First-principles data

rhombohedral SiAsTe₃ (space group R-3) by r²SCAN+rVV10 -> atomic volume 29.7 Å³/atom
triclinic C₁₂H₈Cl₂O₉Pb₂S₂ (space group P-1) by r²SCAN+rVV10 -> atomic volume 12.2 Å³/atom
bcc Nd (space group Im-3m) by DFT-r2SCAN -> atomic volume 35.9 Å³/atom; vs lab value: Nd (P63/mmc): volume = 34.18 Å³/atom (diffraction)
PmSmY2N4 (space group P2/m) by DFT-r2SCAN -> atomic volume 15.5 Å³/atom
Cs4Ca3Cl10 (space group I4/mmm) by r²SCAN+rVV10 -> atomic volume 32.5 Å³/atom
orthorhombic Zr₃S₄ (space group Cmmm) by DFT-r2SCAN -> atomic volume 19.7 Å³/atom
tetragonal NiNbO₄ (space group I4₁md) by r²SCAN+U -> atomic volume 10.7 Å³/atom
tetragonal Pt₂AgIn (space group P4/mmm) by DFT-r2SCAN -> atomic volume 16.7 Å³/atom